Simulation summary

* K2TeBr4I2 (space group C2/m, #12), point defect I_Te[0], 36-atom simulation cell, with respect to the elemental phases: r2SCAN formation enthalpy 2.54 eV
* Sn3Ni2IrLa3 (space group P-62m, #189): HSE06 (remark: doubtful: it includes the strain energy of another functional's geometry) formation energy per atom -0.79 eV per atom
* GaNi8Pt2 (space group C2/m, #12): PBEsol cell volume per atom 11.5 Å^3/atom
* CuPtZr4 (space group P4/mmm, #123): EAM (force field) elastic constant C44 61.46 GPa, Hill-averaged Poisson ratio 0.369, longitudinal wave velocity of the polycrystalline aggregate 4.318 km s⁻¹, transverse sound velocity vt of the polycrystalline aggregate 1.968 km s⁻¹, ΘD (elastic) 244.5 K
* rocksaline MoMgN2, point defect Pd_Mg, 1-in-8 replacement: MACE-MPA-0+D3(BJ) (machine-learned potential) substitutional energy 4.45 eV
* Pt12Sn3Pb (space group Im-3m): PET-OMAD-S (machine-learned potential) transverse sound velocity vt of the polycrystalline aggregate 1.742 km s⁻¹, ΘD (elastic) 230.9 K
* SnSSe (space group C2), neutral Sn vacancy, 36-atom cell: MS0 calculated maximum bandgap in the neighbourhood of the Fermi energy 1.640 eV, calculated energy gap between occupied and unoccupied states 1.640 eV [experimental value: SnSSe (alloy, P-3m1): band gap = 1.59 eV (nanostructure, diffuse reflectance)]
* NbTa5C6 (space group P-3m1, #164), point defect Vac_Ta[0] (site 2 of 3), 48-atom simulation cell, with respect to the elemental phases: r2SCAN (remark: doubtful) formation enthalpy 3.98 eV
* NiPdCo2 (space group P-6m2, #187), point defect C_i[0], calculated in a cell of 36 atoms: SCAN+rVV10 electronic DOS in a window of about ±0.4 eV centered on the Fermi energy 0.935 states/eV per atom, spin polarization near EF -65.82 %, maximum local spin moment 2.049 μ_B
* CuPt7 (space group Fm-3m, #225), point defect Sc_Cu, 1-in-4 replacement: PBEsol (remark: doubtful) electronic DOS in a window of about ±0.4 eV centered on the Fermi energy 1.073 states/eV per atom
* L12 Co3V(111), 6.0 Å thick film: PBEsol (remark: doubtful) γ_surf 3.04 J/m²
* ordered Hf0.75Ti0.25Br2.5I0.5 (space group Cm, #8): SevenNet-0 (machine-learned potential) (remark: doubtful: it includes the strain energy of another functional's geometry) formation energy per atom -1.38 eV per atom